Calculated properties

double perovskite lanthanum magnesium titanate
functional: LAK
theoretical E$_{g}$: 3.79 eV

orthorhombic iodine, after r2SCAN+rVV10 structural relaxation
functional: HSE06 with spin-orbit coupling
theoretical E$_{g}$: 1.43 eV
observed: band gap 1.3 eV

orthorhombic palladium diselenide
functional: PBE0
theoretical E$_{g}$: 2.22 eV
observed: band gap 0.5 eV (layered pentagonal, optical transmission and reflection)

CsInTe2 (C2/c), on the r2SCAN+rVV10 structure
functional: HSE
theoretical E$_{g}$: 2.29 eV
observed: CsInTe2 (I4/mcm): band gap 2.16 eV

Eu1 K1 S4 Si1 (P2$_{1}$)
functional: AM05
theoretical E$_{g}$: 0.00 eV
observed: band gap 1.72 eV

calcium zinc oxysulfide (P6$_{3}$mc), r2SCAN-optimized structure
functional: G0W0 from PBE
theoretical E$_{g}$: 4.28 eV
observed: band gap 3.7 eV (experimental value quoted from Sambrook et al. 2007)

cryolite-type potassium hexafluoroyttrate (P2$_{1}$/c)
functional: HSEsol
theoretical E$_{g}$: 8.74 eV

VOCl (Pmmn)
functional: PBE+D3
theoretical E$_{g}$: 0.00 eV
observed: optical gap 2.1 eV (roughly, at an unstated temperature, by optical absorption, on thin flakes)